How well do first-principles methods describe C6H10ClNO (C2/c)?

Volume: measured: 9.79 Å³/atom (293 K, diffraction) | calculated: r2SCAN+rVV10 9.05 Å³/atom